DFT results

InNbO4 in Pnc2; r2SCAN meta-GGA; refractive indices for light polarised (along a) 2.225; refractive indices for light polarised (along b) 2.244; refractive indices for light polarised (along c) 2.116
ZnCaOS in Cmc2<sub>1</sub>; r2SCAN meta-GGA; refractive indices for light polarised (along a) 2.166; refractive indices for light polarised (along b) 2.038; refractive indices for light polarised (along c) 2.022
AlGa<sub>2</sub>AsSe<sub>3</sub> in Cm; r2SCAN and r2SCAN+rVV10; refractive indices for light polarised (at θ = 72° from z and φ = 0° from x) 2.674; refractive indices for light polarised (at θ = 18° from z and φ = 180° from x) 2.705; refractive indices for light polarised (along b) 2.738
AsTeSe<sub>2</sub> in P1; r2SCAN meta-GGA; refractive indices for light polarised (at θ = 82° from z and φ = −14° from x) 2.556; refractive indices for light polarised (at θ = 53° from z and φ = −110° from x) 2.838; refractive indices for light polarised (at θ = 38° from z and φ = 87° from x) 3.123
InYSe<sub>2</sub> in R3m; r2SCAN and r2SCAN+rVV10; refractive indices for light polarised (across c) 2.877; refractive indices for light polarised (along c) 3.150
InPSeS3 in P1; r2SCAN and r2SCAN+rVV10; refractive indices for light polarised (at θ = 64° from z and φ = −130° from x) 2.330; refractive indices for light polarised (at θ = 79° from z and φ = 135° from x) 2.353; refractive indices for light polarised (at θ = 29° from z and φ = 23° from x) 2.435
MoTe<sub>2</sub> in P-6m2; r2SCAN meta-GGA; refractive indices for light polarised (across c) 4.112; refractive indices for light polarised (along c) 2.280 [observed: MoTe2 (2H, P63/mmc): refractive index 4.9 (single crystal, in the basal plane, 77 K, long-wavelength limit, n-type), refractive index 3.3 (at 1550 nm, along c, spectroscopic ellipsometry)]
Ga<sub>2</sub>InN<sub>3</sub> in Cc; r2SCAN meta-GGA; refractive indices for light polarised (at θ = 28° from z and φ = 180° from x) 2.517; refractive indices for light polarised (along b) 2.525; refractive indices for light polarised (at θ = 62° from z and φ = 0° from x) 2.534
lithium formate monohydrate (CH<sub>3</sub>LiO<sub>3</sub>); r2SCAN meta-GGA; refractive indices for light polarised (along a) 1.509; refractive indices for light polarised (along b) 1.378; refractive indices for light polarised (along c) 1.537
NbBi<sub>3</sub>O<sub>7</sub> in C222<sub>1</sub>; r2SCAN meta-GGA; refractive indices for light polarised (along a) 2.490; refractive indices for light polarised (along b) 2.549; refractive indices for light polarised (along c) 2.512
ordered Cd<sub>0.2</sub>Zn<sub>0.8</sub>Se in R3m; r2SCAN meta-GGA; refractive indices for light polarised (across c) 2.541; refractive indices for light polarised (along c) 2.558